orthorhombic Ca$_{4}$NSbTe (Cmcm) by r²SCAN+rVV10 => calculated band gap 1.0 eV
AcAg2BS4 (I222) by HSE06 hybrid DFT (remark: doubtful) => calculated band gap 1.5 eV
tetragonal Au$_{2}$NiSn (P4/mmm) by HSE12s => calculated band gap 0.0 eV
tetragonal ZrVPb (I4/mmm), on the lattice of ZrVSb by HSE06 hybrid DFT => calculated band gap 0.0 eV
orthorhombic ordered Sc$_{0.75}$Ga$_{0.25}$N (Cmmm), -0.5% biaxial strain in the (010) plane by HSE06 hybrid DFT => calculated band gap 1.6 eV
rhombohedral Bi$_{3}$AlTe$_{6}$ (R3m) by TASK => calculated band gap 0.7 eV
Zr2PdAl3 (R-3m), +1.5% uniaxial strain along [1-100] by DFT-LDA => calculated band gap 0.0 eV
tetragonal BeZn$_{4}$Se$_{5}$ (I$\bar{4}$) by DD-r²SCANH => calculated band gap 3.3 eV
Ba2GaVO6 (Fm-3m) by r²SCAN0+SOC => calculated band gap 3.8 eV
cubic SnN$_{2}$ (Pa$\bar{3}$) by HSE06 hybrid DFT => calculated band gap 2.4 eV
rhombohedral ordered Sc$_{2}$S$_{0.5}$Se$_{1.5}$Te (R3m) by optB86b-vdW => calculated band gap 0.5 eV
hexagonal ordered Si$_{0.5}$Sn$_{0.5}$ (P$\bar{6}$m2), +0.8% biaxial strain in the (0001) plane by HSE06 hybrid DFT => calculated band gap 0.6 eV
hexagonal Ni$_{3}$Au$_{2}$Bi (P$\bar{6}$m2) by HISS => calculated band gap 0.0 eV
monoclinic CsTlIn$_{2}$I$_{4}$ (P2/m), -0.5% uniaxial strain along [010] by LAK => calculated band gap 2.2 eV
BaZn2P2 (P-3m1), on the lattice of SrZn2P2 by HSE06@PBE => calculated band gap 1.1 eV
hexagonal MgMoN$_{2}$ (P6$_{3}$/mmc), +1.6% uniaxial strain along [11-20], other dimensions held by DD-r²SCANH => calculated band gap 1.1 eV
Zn2PBr (I-42d), -1% uniaxial strain along [001] by HSE06 hybrid DFT => calculated band gap 2.9 eV
tetragonal AuPd$_{2}$Zn (I4/mmm) by optB88-vdW => calculated band gap 0.0 eV
Ta3Nb4 (I4/mmm), -1.6% biaxial strain in the (001) plane by WC => calculated band gap 0.0 eV
monoclinic Mg$_{4}$ZnCdO$_{6}$ (C2/m) by HSE06 hybrid DFT => calculated band gap 4.2 eV
rhombohedral ScAuS$_{2}$ (R3m) by WC => calculated band gap 0.5 eV
tetragonal ordered ZnSn$_{0.5}$Ge$_{0.5}$P$_{2}$ (I$\bar{4}$) by PBEsol+D3(BJ) => calculated band gap 1.0 eV
hexagonal ZnTe (P6$_{3}$mc), +1.12% shear strain between [1-100] and [11-20] by HSE06 hybrid DFT => calculated band gap 2.2 eV; vs experiment: ZnTe (P63mc): band gap = 2.3 eV (nanostructure, micro-photoluminescence of single nanowires at room temperature)
tetragonal AgCu$_{2}$SbTe$_{4}$ (I$\bar{4}$2m), at 6 GPa by HSE06 hybrid DFT (remark: doubtful) => calculated band gap 0.5 eV